At the PET-OMat-S (machine-learned potential) level, rock-salt VN [Fm-3m] (remark: without LO-TO splitting) shows an ω_max(Γ) of 353 1/cm.

According to PBE, Pb2CdAs2 [Cmc21] has a computed smallest direct gap of 0.533 eV.

According to LDA, Mg3ZnO4 [P4/mmm] has a cell volume per atom of 9.2 Å³/atom.

According to PET-OMat-S (machine-learned potential), rhombohedral Hf4ZrC5 [R-3m] ((0001) plane strained biaxially by -2%) has a cell volume per atom of 12.3 Å³/atom.

At the PBE level, orthorhombic BaSr2Ru3O9 [Cmmm] ((100) plane strained biaxially by -1.5%) shows a cell volume per atom of 12.5 Å³/atom.

At the PBEsol level, TiV2NbS8 [Pm] shows an E_form of -0.90 eV per atom.

At the MEAM (force field) level, orthorhombic MgAl3 [Cmmm] ((001) plane strained biaxially by +1.5%) shows a cell volume per atom of 18.5 Å³/atom.

According to PBE0, ScYO3 [R3c] has a computed smallest direct gap of 6.981 eV.

Experimentally, unstrained ZrTiO4 (alloy, Pbcn) has a band gap of 3.65 eV (diffuse reflectance at room temperature). According to PBE, ZrTiO4 [C2/m] (+2.4% uniaxial strain along [010]) has a computed smallest direct gap of 3.361 eV.

At the vdW-DF-cx level, hexagonal ScAg2 [P6/mmm] (pressure: 3 GPa) shows a lowest optical phonon frequency at Γ (imaginary shown as negative) of -25.87 1/cm.

At the LAK level, rock-salt ScP shows a density of states N(E) averaged over approximately EF ± 0.2 eV of 0.085 states/eV per atom.

At the GLLB-SC level, triclinic Mg5Zn3Se6Te2 [P1] (P1 ordering, 50% unlike pairs) shows a computed band gap of 2.89 eV.

At the PBE level, trigonal AlInN2 [P3m1] shows a lowest optical phonon frequency at Γ (imaginary shown as negative) of 144.3 1/cm.

At the SCAN level, monoclinic K2Pb2Se5 [C2/c] shows a computed band gap of 1.21 eV.

At the PBE level, cubic MnCoAlSi [F-43m] (under uniaxial strain of +1.5% in the [111] direction) shows an a of 5.652 angstrom, a mass per unit volume of 6.217 g/cc, a mean nearest-neighbor separation of 2.435 angstrom, a shortest center-to-vertex distance in the Al coordination polyhedron of 2.439 angstrom, a longest Al bond length in the first coordination shell of 2.471 angstrom and a mean lateral strain ε_lat of -0.385 %.

Measurements on PbS0.5Se0.5 (alloy, Fm-3m) find a band gap of 0.33 eV (300 K). According to HSE06, Pb2SSe [R-3m] has a computed smallest direct gap of 0.730 eV.

At the RPBE level, rhombohedral ScInO3 [R32] shows a G_Hill of 62.53 GPa, a Hill Young's modulus EH of 164.3 GPa, a C11 of 254.6 GPa, a C12 of 127.4 GPa and a C13 of 93.04 GPa.

At the vdW-DF-cx level, tetragonal TaWAl6 [P4/mmm] shows a density of states N(E) averaged over approximately EF ± 0.2 eV of 0.602 states/eV per atom.

In the lab, unstrained BaTiO3 (P4mm) shows a band gap of 3.2 eV. According to GLLB-SC, tetragonal perovskite BaTiO3 (-4.5% uniaxial deformation along [001], cell otherwise fixed) has a computed band gap of 3.80 eV.

According to PBE, monoclinic HfNb2C3 [C2/m] has a cell volume per atom of 11.6 Å³/atom.

According to PBEsol, rhombohedral MoSiC2 [R3m] has an a of 3.091 angstrom, a unit cell dimension c of 16.65 angstrom, a mass per unit volume of 5.353 g/cc and a mean nearest-neighbor separation of 1.924 angstrom.

At the rigid-ion Morse (force field) level, trigonal GeSi3O8 [P321] shows an energy relative to the P3 ordering of -0.006 meV atom⁻¹.

At the PBE level, TaVO5 [Cm] shows an orientationally averaged effective hole mass (harmonic average) of 2.224 m_0.

According to PBE, monoclinic SnWO5 [Pm] (remark: doubtful) has an orientationally averaged effective hole mass (harmonic average) of 2.181 m_0.